LDA gives the Mn$_2$IrAl (110) surface (No. 216) (6.2 Å thick) a WF of 4.58 eV. LDA predicts that the ordered W$_{0.5}$Mo$_{0.5}$GeSi (010) surface (No. 38) (6.9 Å thick) has a WF of 4.59 eV. rMS-RPBEl gives the NbO-type tungsten mononitride (110) surface (9.6 Å thick) a calculated VBM–CBM gap of 0.00 eV. PET-OMAD-S (machine-learned potential) gives Ca$_6$HfSe$_6$S$_2$ (No. 139) a formation energy of -1.94 eV atom⁻¹. PET-OMAD-S (machine-learned potential) gives ordered Mg$_{0.5}$Hg$_{0.5}$Te$_{0.75}$Se$_{0.25}$ (No. 6) a bulk modulus of 38 GPa. HSE06 predicts that $\mathrm{Hg_{Zn}}$ in CdZnGeO$_4$ (No. 74) (1 of 4 replaced) has a calculated largest gap near E$_F$ of 1.778 eV and a calculated energy gap between occupied and unoccupied states of 1.778 eV. Experiment gives TiN (Fm-3m) a volume of 9.49 Å³/atom (diffraction). r²SCAN predicts that titanium nitride (No. 189) has a mean atomic volume of 10.5 Å³/atom. BEEF-vdW gives $\mathrm{Au_{Pd}}$ (next to 6 Pd, 1 Pt and 5 Sb) in PtPd$_3$Sb (No. 12) (1 of 18 replaced) (remark: doubtful: it includes the strain energy of another functional's geometry) a substitution energy of 0.61 eV. PET-MAD-S 1.6 (machine-learned potential) gives LiNbOsSn (No. 216) a lowest ω$_{opt}$(Γ) (< 0 if imaginary) of 162.7 cm⁻¹. SOGGA predicts that a (100) film of CoAu2Zn5 (about 8 Å thick (on the ordered crystal's own axes)) has a WF of 4.41 eV. r²SCAN predicts that Ta substituting for Cu in Sr2CuO3 (Immm) (1 in 5) has a lattice parameter a of 3.544 Å, a unit cell dimension b of 3.964 Å, a unit-cell parameter c of 12.76 Å, a mean distance between the dopant and its 4 nearest neighbours of 1.946 Å and an atomic volume change ΔΩ/Ω$_0$ of 3.264 %. OFR2 predicts that the (010) surface of Mg2CuNiGe2 (Ibam) (12.3 Å film) has a WF of 3.69 eV. vdW-DF2 predicts that ordered BaIn$_{2.5}$Ga$_{1.5}$ (No. 21) has an average DOS within approximately ±0.4 eV of the Fermi level of 0.325 states/eV per atom. r²SCAN+SOC predicts that neutral $\mathrm{V_{Pd}}$ (site 1 of 2) in Sc$_5$Pd$_4$Au (No. 123) (supercell of 40 atoms) has an average DOS within approximately ±0.4 eV of the Fermi level of 0.663 states/eV per atom. PBEsol gives a thin (100)-oriented layer of iron digermanide (~9 Å thick, outermost Ge replaced by Pb) a mean distance to the closest neighbouring atom of 2.480 Å, an out-of-plane distance between the outermost atoms of 8.774 Å and a distance from a substituted site to the nearest host atom in the film of 2.701 Å. r²SCAN+rVV10+SOC gives the (0001) surface of Ir3Al4 (R-3m) (13.5 Å film) a surface energy of 1.94 J m-2. r²SCAN predicts that neutral $\mathrm{V_{Fe}}$ (next to 4 Co and 10 Fe) in Fe$_9$Co$_2$Pt (No. 123) (pure-element reservoirs, 24-atom supercell) has a defect formation enthalpy ΔH$_f$ of 2.71 eV. r²SCAN+SOC predicts that the Y$_5$CuGa$_4$ (110) surface (No. 123) (9.8 Å thick) has an average DOS within approximately ±0.2 eV of the Fermi level of 0.594 states/eV per atom. PBEsol gives $\mathrm{Bi_{Si}}$ in ε-FeSi-type nickel monosilicide (1 of 16 replaced) an average DOS within approximately ±0.4 eV of the Fermi level of 0.353 states/eV per atom. HSE06 predicts that $\mathrm{Ti_{Ta}}$ in LaLu$_2$TaO$_7$ (No. 63) (1 of 4 replaced) has a calculated largest gap near E$_F$ of 4.385 eV, a calculated energy gap between occupied and unoccupied states of 0.000 eV, a total spin magnetic moment of the cell of 1 μB and a maximum local spin moment of 0.149 μB. PET-OMat-S (machine-learned potential) predicts that neutral $\mathrm{Ni_{Ta}}$ in TaNi$_7$ (No. 225) (32-site supercell, μ_Ta at the Ta-rich limit) has a defect formation enthalpy ΔH$_f$ of 1.50 eV. r²SCAN predicts that neutral $\mathrm{V_{Mg}}$ (site 3 of 3) in Mg$_5$Ni$_3$O$_8$ (No. 166) (supercell of 32 atoms) has a total spin magnetic moment of the cell of 10 μB and a maximum local spin moment of 1.639 μB. HSE06 predicts that Sc substituting for Ta in TaW4Mo (P21/m) (1 in 4) has an average DOS within approximately ±0.4 eV of the Fermi level of 0.362 states/eV per atom. LDA (VWN) gives Sc2CoGa (Fm-3m) (remark: not the ground state) an average DOS within approximately ±0.4 eV of the Fermi level of 0.726 states/eV per atom and a maximum local spin moment of 0.000 μB.